At the HSE06@PBE level, an atomically thin sheet of WMoTe$_4$ (tungsten molybdenum telluride) [Pmma] (2 layers) shows a calculated electronic band gap of 1.40 eV.
According to HSE06, Bi$_4$Sb$_2$Te$_9$ [C2/m] has a calculated electronic band gap of 0.69 eV.
As measured, bulk ZnO (wurtzite, P63mc) has a band gap of 3.35 eV (300 K, direct). At the RPBE+D3 level, the (10$\bar{1}$0) surface plane of wurtzite ZnO [P6$_3$mc] (5.6 Å film) shows a calculated electronic band gap of 1.35 eV.
According to SCAN, PbCdS$_2$ (lead cadmium sulfide) [R$\bar{3}$m] has a calculated electronic band gap of 1.06 eV.
At the HSE06@PBE level, an atomically thin sheet of MoAsBr [R3m] (1 layer) shows a calculated electronic band gap of 1.43 eV.
At the PBE level, the (100) surface plane of ScTaB$_2$ (scandium tantalum boride) [Pmn2$_1$] (6.3 Å film) shows a calculated electronic band gap of 0.00 eV.
According to HSE06@PBE, the (110) surface plane of SrCaTe$_2$ (strontium calcium telluride) [P4/mmm] (9.7 Å film) has a calculated electronic band gap of 2.74 eV.
At the PBE level, the (100) surface plane of AlBP$_2$ [C2/m] (17.7 Å film) shows a calculated electronic band gap of 0.00 eV.
At the RPBE level, a (110)-oriented slab of InAs (indium arsenide) (about 13 Å thick, with Sb for the outermost As) shows a calculated electronic band gap of 0.33 eV.
At the PBE level, Ge$_2$Si [P3m1] shows a calculated electronic band gap of 0.52 eV.
At the PBEsol level, the (010) surface plane of MgGeAs$_2$ [Pna2$_1$] (12.6 Å film) shows a calculated electronic band gap of 1.04 eV.
At the WC level, the (110) surface plane of rock-salt LuS (5.6 Å film) shows a calculated electronic band gap of 0.00 eV.
Measurements on PtAl2 (Fm-3m) find a band gap of 0 eV (a metal, no gap). According to revPBE, fluorite-type PtAl2 [Fm-3m] has a calculated electronic band gap of 0.00 eV.
In experiments on bulk Cd4ZnTe5 (alloy, F-43m), the band gap is 1.57 eV (300 K, optical transmission cut-on). At the PBE level, the (100) surface plane of Cd$_4$ZnTe$_5$ (cadmium zinc telluride) [Imm2] (4.6 Å film) shows a calculated electronic band gap of 2.00 eV.
When bulk Si (Fd-3m) is measured, the band gap is 1.11 eV (indirect). According to HSE06@PBE, the (001) surface plane of diamond cubic Si (9.5 Å film, hydrogen-capped) has a calculated electronic band gap of 1.96 eV.
According to r2SCAN+SOC, a (11$\bar{2}$0)-oriented slab of TaSiC$_2$ (about 10 Å thick (on the ordered crystal's own axes), with Zr for the outermost Ta) has a calculated electronic band gap of 0.00 eV.